Computed values

When unstrained ZnS (F-43m) is measured, the volume is 20.51 Å³/atom (diffraction). Calculations on zinc-blende ZnS (F-43m) (+1% biaxial strain in the (110) plane) with LDA+U yield a volume of 18.0 Å3/atom.
Calculations on InGaNAs (Pmc2_1) with DFT (PBEsol) yield a volume of 18.6 Å3/atom.